Formula  Symmetry  Theory  Volume [Å³/atom]  experimental value
Ti2MoVSi4  Pmmm  PET-OMAD-S (machine-learned potential)  13.8  -
scheelite CaWO4  -  r2SCAN  13.1  volume 13.02 Å³/atom (298 K, diffraction)